Calculations on In3P2As in P-3m1 with PBEsol yield a cell volume per atom of 21.1 Å^3/atom. Calculations on Ta2Nb3N5 in R-3m (at 10 GPa) with PBE yield a cell volume per atom of 10.5 Å^3/atom. With LDA, we obtain for α-LiFeO2-type LiInO2 (-2% uniaxial strain along [001]) a cell volume per atom of 10.4 Å^3/atom. Calculations on Fe3Pt6Ni2Ag in C2/m with EAM (force field) yield a cell volume per atom of 13.2 Å^3/atom. With PET-MAD-S 1.6+D3(BJ) (machine-learned potential), we obtain for SiO2 in P6_222 a cell volume per atom of 13.6 Å^3/atom. In experiments on it, the volume is 13.23 Å³/atom (diffraction). Calculations on fluorite-type CoSi2 in Fm-3m (at 3 GPa) with SCAN yield a cell volume per atom of 12.2 Å^3/atom. When CoSi2 (Fm-3m) at ambient pressure is measured, the volume is 12.87 Å³/atom (diffraction). With GFN1-xTB (tight binding), we obtain for B1 PbSe (+1.6% biaxial strain in the (110) plane) a cell volume per atom of 26.5 Å^3/atom. When unstrained PbSe (Fm-3m) is measured, the volume is 28.45 Å³/atom (120 K, diffraction). Calculations on WTiO4 in I-4m2 (+1% biaxial strain in the (001) plane) with PBE yield a cell volume per atom of 11.4 Å^3/atom. Calculations on MoAl12 in Im-3 with PBE yield a cell volume per atom of 16.8 Å^3/atom. With PBE, we obtain for TiHf3O8 in C2/m a cell volume per atom of 12.2 Å^3/atom. Calculations on Hf2Zr5N7 in C2/m (+2.4% biaxial strain in the (010) plane) with PBE yield a cell volume per atom of 12.5 Å^3/atom. Calculations on CaF2-type PtAl2 with PET-OMAD-S (machine-learned potential) yield a cell volume per atom of 17.1 Å^3/atom. In experiments on PtAl2 (Fm-3m), the volume is 17.20 Å³/atom (diffraction). Calculations on ordered Ge0.5SiSn0.5C in Imm2 (-0.5% uniaxial strain along [010]) with MACE-MPA-0 (machine-learned potential) yield a cell volume per atom of 15.2 Å^3/atom. With PET-OMat-S (machine-learned potential), we obtain for CoAgCu3 in I4mm (+1.6% biaxial strain in the (001) plane) a cell volume per atom of 12.9 Å^3/atom. With optB88-vdW, we obtain for Cd3Ta in I4/mmm (at 8 GPa) a cell volume per atom of 18.8 Å^3/atom. Calculations on Si2GeSn in P3m1 with GFN1-xTB (tight binding) yield a cell volume per atom of 24.9 Å^3/atom. Calculations on ordered MoHf0.5Ti0.5O4 in Immm with MACE-MPA-0 (machine-learned potential) yield a cell volume per atom of 12.1 Å^3/atom. Calculations on MnRu2Al in I4/mmm (-2% biaxial strain in the (001) plane) with PBEsol yield a cell volume per atom of 12.6 Å^3/atom. With GFN1-xTB (tight binding), we obtain for ZrV4N5 in Immm (remark: doubtful: it relaxed to a cell whose proportions differ from the given one's by over 8%) a cell volume per atom of 8.6 Å^3/atom. With GFN1-xTB (tight binding), we obtain for ordered Sn0.5Ge0.5C7 in P-4m2 (at 16 GPa) a cell volume per atom of 7.0 Å^3/atom. Calculations on Hf2Si4CGe5 in P3m1 with PET-OMat-S (machine-learned potential) yield a cell volume per atom of 20.1 Å^3/atom. With LDA, we obtain for AlN a cell volume per atom of 10.3 Å^3/atom. Measurements on AlN (P63mc) find a volume of 10.43 Å³/atom (diffraction). Calculations on ordered PtGe0.125Si0.875 in Cm with PET-OMAD-S (machine-learned potential) yield a cell volume per atom of 15.0 Å^3/atom. With PBE+D3(BJ), we obtain for ordered TiS1.5Te0.5 in P3m1 (-1% biaxial strain in the (0001) plane) a cell volume per atom of 19.7 Å^3/atom. With r2SCAN, we obtain for Ru9Rh in P-6m2 a cell volume per atom of 13.6 Å^3/atom. With PET-OMAD-S (machine-learned potential), we obtain for ordered Sn0.125Si0.875C in Pm a cell volume per atom of 11.0 Å^3/atom. With PBE, we obtain for Ag9InSn2 in P-6m2 a cell volume per atom of 19.9 Å^3/atom. With PET-OMat-S+D3(BJ) (machine-learned potential), we obtain for W2Mo2S7Se in P3m1 (at 0.5 GPa) a cell volume per atom of 17.7 Å^3/atom. With rigid-ion Morse (force field), we obtain for ordered Ge0.25Si0.75O2 in C2 (+1.6% uniaxial strain along [010]) a cell volume per atom of 14.8 Å^3/atom. With MACE-MPA-0 (machine-learned potential), we obtain for ordered Ga0.5Al0.5P0.5As0.5 in Pmm2 (+0.5% biaxial strain in the (001) plane) a cell volume per atom of 22.2 Å^3/atom. With PET-OMat-S (machine-learned potential), we obtain for TiTaO4 in Cmmm a cell volume per atom of 11.5 Å^3/atom. With PET-MAD-S 1.6 (machine-learned potential), we obtain for LiPdGa2 in Fm-3m (+0.8% biaxial strain in the (001) plane) a cell volume per atom of 14.3 Å^3/atom. In the lab, unstrained LiPdGa2 (Fm-3m) shows a volume of 13.87 Å³/atom (diffraction).